When a neutral Te vacancy in Pb2CdSe2Te (Immm) (30-atom cell) is calculated with PBEsol, the density of states within about 0.4 eV of the Fermi energy is 0.149 states/eV per atom.

When ZnTe(11-20) (P6₄22, no. 181) (5.0 Å film) is calculated with PBEsol, the valence band maximum below the vacuum level is 4.84 eV. In experiments on ZnTe (phase not stated), the ionisation energy is 5.76 eV (photothreshold).

We ran PBEsol on SnCoGe (F-43m, no. 216) and found that its formation energy from the elements is -0.12 eV atom⁻¹.

When SrCaAu₂Ga₂(11-20) (P-3m1, no. 164) (6.8 Å film) is calculated with r²SCAN+SOC, the density of states within about 0.2 eV of the Fermi energy is 0.670 states/eV per atom.

We ran PBEsol on HgZn₃Se₂Te₂ (R3m, no. 160) and found that its formation energy from the elements is -0.39 eV atom⁻¹.

When YCoSi (P4/nmm) is calculated with PET-OMat-S (machine-learned potential), the average volume per atom is 17.4 Å³ per atom.

We ran PBEsol on the (111) surface of Zr3Sn (Pm-3m) (10.2 Å film) and found that its density of states within about 0.2 eV of the Fermi energy is 1.125 states/eV per atom.

We ran r²SCAN+D3(BJ)-ATM+SOC on a W_Mo center in TiMoAlN (P6₃mc, no. 186) (1 in 8) and found that its density of states within about 0.4 eV of the Fermi energy is 0.546 states/eV per atom.

When Sc₆As₂S(110) (C2/m, no. 12) (7.0 Å film) is calculated with PBEsol, the density of states within about 0.2 eV of the Fermi energy is 1.446 states/eV per atom.

When the (001) surface of Hf2TiNi2 (Immm) (12.6 Å film) is calculated with LDA (remark: doubtful: it includes the strain energy of another functional's geometry), the surface formation energy is 2.35 J m-2.

We ran PBEsol on AuAgCu₂ (Pmmm, no. 47) and found that its formation energy from the elements is 0.01 eV atom⁻¹.

We ran r²SCAN+rVV10 on double perovskite Y₂CoMnO₆(010) (11.1 Å film) (remark: doubtful: it includes the strain energy of another functional's geometry) and found that its surface formation energy is 1.74 J m-2.

We ran LDA on a Sn_Al center in ZrCu₄Al (F-43m, no. 216) (1 in 4) and found that its density of states within about 0.4 eV of the Fermi energy is 0.614 states/eV per atom.

We ran HSE06 on YAgAl(11-20) (P-6m2, no. 187) (4.6 Å film) (remark: doubtful: it includes the strain energy of another functional's geometry) and found that its surface formation energy is 1.31 J m-2.

We ran BEEF-vdW on La₂ZnTiO₆(010) (P2₁/c, no. 14) (5.6 Å film) and found that its calculated lowest direct bandgap is 3.056 eV. Experimentally, bulk La2ZnTiO6 (P21/c) has a band gap of 3.9 eV (powder, diffuse reflectance).

We ran r²SCAN+SOC on Ta₄W₃(010) (Cm, no. 8) (8.0 Å film) (remark: doubtful: it includes the strain energy of another functional's geometry) and found that its surface formation energy is 3.50 J m-2.